Calculated properties

| Formula | Symmetry | System | Method | Calculated bandgap [eV] | experiment |
|---|---|---|---|---|---|
| pyrite-type ruthenia | - | - | LAK | 0.0 | RuO2 (rutile, P42/mnm): band gap = 0 eV (metallic, no gap) |
| hexagonal Ta4C3Si | P63/mmc | - | r2SCAN | 0.0 | - |
| tetragonal CaSc2Si2 | P4mm | - | HSE06 | 0.7 | - |
| TiVGe2 | Pmm2 | +2.25% shear strain between [001] and [010] | PBEsol | 0.0 | - |
| tetragonal Hf2ZrTiSe8 | P-42m | - | HSE06 | 1.0 | - |
| HfMg2 | Fd-3m | - | PBE | 0.0 | - |
| tetragonal CoIr3Ni2Si3 | I-4m2 | - | LDA | 0.0 | - |
| tetragonal Ba2ZrSnO6 | P4/mmm | at 4 GPa | PBEsol | 3.5 | BaZr0.5Sn0.5O3 (alloy, Pm-3m) at ambient pressure: band gap = 4.2 eV (UV-vis diffuse reflectance at room temperature) |
| tetragonal In2AlAs3 | I-4m2 | -3% uniaxial strain along [110] | HSE06@PBE | 0.9 | - |
| hexagonal K3Cl2Br | P-6m2 | - | GW (G₀W₀@LDA) | 6.9 | - |
| hexagonal AlBN2 | P-6m2 | at 2 GPa | HSE06@PBE | 3.5 | - |
| orthorhombic Sc2AlN3 | Immm | -0.5% biaxial strain in the (001) plane | HSE06 | 1.5 | - |